Computed values

With PBEsol, we obtain for Cl_O in rutile (titania) (1 in every 16 substituted) a calculated largest spacing between adjacent energy levels near the Fermi level of 1.913 eV and a calculated gap between the highest occupied and lowest unoccupied levels of 0.000 eV. In the lab, undoped TiO2 (rutile, P42/mnm) shows a band gap of 3.0 eV (direct).
With HSE06, we obtain for a 2D sheet of WS2 (tungsten disulphide) a calculated largest spacing between adjacent energy levels near the Fermi level of 2.635 eV and a calculated gap between the highest occupied and lowest unoccupied levels of 2.635 eV.
Calculations on MgCd2ZnO4 in Pm with r2SCAN yield a calculated largest spacing between adjacent energy levels near the Fermi level of 0.972 eV and a calculated gap between the highest occupied and lowest unoccupied levels of 0.972 eV.
With r2SCAN, we obtain for V_O^× (site 1 of 2) in anhydrite (calcium sulphate) (48 atoms per supercell) a calculated largest spacing between adjacent energy levels near the Fermi level of 6.070 eV and a calculated gap between the highest occupied and lowest unoccupied levels of 6.070 eV.
With mBJ, we obtain for Ge4SSe3 in Pm a calculated largest spacing between adjacent energy levels near the Fermi level of 1.297 eV and a calculated gap between the highest occupied and lowest unoccupied levels of 1.297 eV. In the lab, GeS0.25Se0.75 (alloy, Pnma) shows a band gap of 1.27 eV (nanostructure, diffuse reflectance).
With r2SCAN, we obtain for In_Al^× (site 2 of 3) in scandium indium aluminum nitride (Sc2InAl3N6) in Cm (36 atoms per supercell) a calculated largest spacing between adjacent energy levels near the Fermi level of 2.273 eV and a calculated gap between the highest occupied and lowest unoccupied levels of 2.273 eV.
Calculations on O_i^× in 2H-tungsten(IV) selenide (24 atoms per supercell) with r2SCANh yield a calculated largest spacing between adjacent energy levels near the Fermi level of 1.380 eV and a calculated gap between the highest occupied and lowest unoccupied levels of 1.380 eV. In experiments on WSe2 (P63/mmc), the band gap is 1.2 eV (n-type).
Calculations on V_Te^× (next to 4 Cd) in cadmium manganese telluride (Cd4MnTe5) in I-4 (30 atoms per supercell) with PBEsol yield a calculated largest spacing between adjacent energy levels near the Fermi level of 0.778 eV and a calculated gap between the highest occupied and lowest unoccupied levels of 0.778 eV. In the lab, undoped Cd0.8Mn0.2Te (alloy, F-43m) shows a band gap of 1.9 eV (0 K, band-edge photoluminescence).
Calculations on P_Se in Al2SeS in P-6m2 (-2.25% biaxial strain in the (0001) plane, 1/8 doping) with r2SCAN+D4 (remark: doubtful: this method may have relaxed the cell to another structure than the given one) yield a calculated largest spacing between adjacent energy levels near the Fermi level of 0.588 eV and a calculated gap between the highest occupied and lowest unoccupied levels of 0.147 eV.
With LAK, we obtain for zinc-blende CdTe in F-43m a calculated largest spacing between adjacent energy levels near the Fermi level of 1.331 eV and a calculated gap between the highest occupied and lowest unoccupied levels of 1.331 eV. In experiments on it, the band gap is 1.51 eV (single crystal, 300 K, optical absorption).
With PBE, we obtain for a neutral Mg vacancy (site 6 of 8) in MgS in P3m1 (64-atom cell) a calculated largest spacing between adjacent energy levels near the Fermi level of 2.607 eV and a calculated gap between the highest occupied and lowest unoccupied levels of 0.269 eV.
With LDA, we obtain for ScLaBiAlO6 in R3 a calculated largest spacing between adjacent energy levels near the Fermi level of 2.932 eV and a calculated gap between the highest occupied and lowest unoccupied levels of 2.932 eV.
Calculations on Ga_i^× in indium gallium oxide (InGaO3) in R32 (40 atoms per supercell) with r2SCAN yield a calculated largest spacing between adjacent energy levels near the Fermi level of 1.296 eV and a calculated gap between the highest occupied and lowest unoccupied levels of 0.000 eV. In experiments on undoped InGaO3 (β-Ga2O3 type, C2/m), the band gap is 3.3 eV (approximate).
Calculations on Al3AsSb2 in P3m1 with PBE+D3(BJ) yield a calculated largest spacing between adjacent energy levels near the Fermi level of 0.350 eV and a calculated gap between the highest occupied and lowest unoccupied levels of 0.350 eV.
With PBEsol, we obtain for Au_Zn in Cd3ZnS3Se in Ima2 (1 in every 4 substituted) a calculated largest spacing between adjacent energy levels near the Fermi level of 0.573 eV and a calculated gap between the highest occupied and lowest unoccupied levels of 0.000 eV.
With LDA, we obtain for indium gallium aluminum oxide (InGaAl2O6) in R3 a calculated largest spacing between adjacent energy levels near the Fermi level of 2.726 eV and a calculated gap between the highest occupied and lowest unoccupied levels of 2.726 eV.